DFT (PBEsol) run on Ti6Ga2BC [C2/m] finished: atomic volume = 14 Å3/atom
WC run on K3NaMoWO8 [P3m1] (remark: doubtful: it includes the strain energy of another functional's geometry) finished: formation energy from the elements = -2.1 eV/atom
DFT (PBEsol) run on CaTe [F-43m] finished: calculated energy band gap = 3.0 eV [observed: CaTe (Fm-3m): optical gap 4.1 eV]
DFT (PBEsol) run on GaB4N4Sb [Imm2] finished: atomic volume = 9 Å3/atom
DFT (PBEsol) run on Sr2Bi2O2S3 [C2/m] finished: calculated energy band gap = 1.4 eV
MACE-MPA-0 (machine-learned potential) run on Sr2TiNbO6 [I4/m] (remark: without LO-TO splitting) finished: highest Γ-point phonon frequency = 704 cm^-1
HSE06+D3(BJ) run on VO4 [C2/c] finished: calculated energy band gap = 2.3 eV
r2SCAN meta-GGA run on AgCoSeS [Cm] finished: crystal density = 6.219 g/cm3, mean NN distance = 2.308 angstrom, lattice parameter along the a axis = 5.953 angstrom, lattice parameter b = 10.30 angstrom, length of lattice vector c = 7.524 angstrom, conventional unit cell angle β = 105.3 degrees
r2SCAN meta-GGA run on InGa3P2Sb2 [Pm], -3% uniaxial strain along [100] finished: electronic density of states near the Fermi level (within about 0.2 eV) = 0.031 states/eV per atom, strain energy per atom = 9.244 meV atom⁻¹, uniaxial stress (tension positive) = -3.933 GPa
HSE06 hybrid DFT run on CaCo2SiP [Fmm2] finished: atomic volume = 14 Å3/atom
DFT-LDA run on Rb2MnCl4 [I4/mmm] (remark: doubtful: it includes the strain energy of another functional's geometry) finished: formation energy from the elements = -1.7 eV/atom
DFT (PBEsol) run on Na2MnSnS4 [I-4], +3% biaxial strain in the (001) plane (remark: doubtful: it relaxed to a cell whose proportions differ from the given one's by over 8%) finished: maximum zone-centre vibrational frequency of the computational cell = 339.7 cm^-1, largest on-site spin moment = 4.055 μ_B, strain energy per atom = 2.679 meV atom⁻¹, mean biaxial stress (tension positive) = 0.657 GPa
HSE06 hybrid DFT run on Y4TeSe3F4 [Cm] finished: calculated energy band gap = 1.9 eV
DFT (PBEsol) run on VAgZn2 [P4/mmm] finished: C13 = 116.3 GPa, C33 = 165.7 GPa, C44 = 79.88 GPa, isotropically averaged Drude plasma energy = 4.888 eV, ω_p (basal plane) = 5.183 eV, Drude plasma energy ħω_p along the c axis = 4.236 eV
HISS run on Na2Ga2O2SSe [Pm] finished: calculated minimum direct band gap = 4.106 eV
PET-OMat-S (machine-learned potential) run on RbNaLiSb [R3m] finished: incompressibility = 12 GPa